DFT results

Compound	Space group	System	Theory	Remark	Result	observed
Bi2Sr2O7	C2/m	-	DFT-HSE06	-	density 5.484 g/cm³; mean distance to the nearest neighbour 2.066 Å; lattice constant a 7.226 Å; lattice constant b 10.59 Å; lattice constant c 5.702 Å; β of the conventional cell 101.8 °	-
C6H6IP	P21/m	-	r²SCAN-L	doubtful: it includes the strain energy of another functional's geometry	formation energy -0.04 eV per atom	-
Hf2FeZn	P4/mmm	-	DFT-PBEsol	-	bulk modulus 144 GPa	-
Sc3HfAg4	I4/mmm	I4/mmm order with 50% unlike pairs	TM	-	density of states within about 0.4 eV of the Fermi level 1.072 states/eV per atom	-
Mn6Hf2B	Fm-3m	-	vdW-DF2	-	formation energy -0.07 eV per atom	-
Co2NiRb4O6	P-1	-	PBE+U	-	volume 19.2 Å³ per atom	-
chalcopyrite AlCuSe2	-	+1.5% biaxial strain in the (100) plane	DFT (LDA)	-	mean electron effective mass 0.12 electron masses	-
thiourea phase V (CH4N2S)	-	at 4.5 GPa	HSE06+D3	-	volume 8.7 Å³ per atom	CH4N2S (Pnma) at ambient pressure: volume = 11.27 Å³/atom (diffraction)
Sc4Au3Cu	P4/mmm	-	DFT (LDA)	-	volume 17.8 Å³ per atom	-
ZnOsMnMo	F-43m	-	rVV10	doubtful: it includes the strain energy of another functional's geometry	formation energy 0.16 eV per atom	-
Nb5CoSi2	P-4m2	-	PET-OMat-S (machine-learned potential)	-	volume 16.0 Å³ per atom	-
MoW3O12	I4mm	-	evGW0@r²SCAN	doubtful	extinction coefficient at 589 nm 0.030	-
BiNi4Ag4	I4/mmm	-	DFT-PBEsol	-	volume 14.9 Å³ per atom	-
BiNa2RbIn3As	P3m1	-	DFT-HSE06	doubtful: it includes the strain energy of another functional's geometry	formation energy -0.17 eV per atom	-
Al5PtCo2Cu2	C2/m	-	DFT-PBEsol	-	density 7.623 g/cm³; mean distance to the nearest neighbour 2.478 Å; lattice constant a 12.57 Å; lattice constant b 4.096 Å; lattice constant c 5.084 Å; β of the conventional cell 106.9 °	-
SnLaTe3	P-31m	-	HSE06+D3	-	theoretical band gap 1.11 eV	-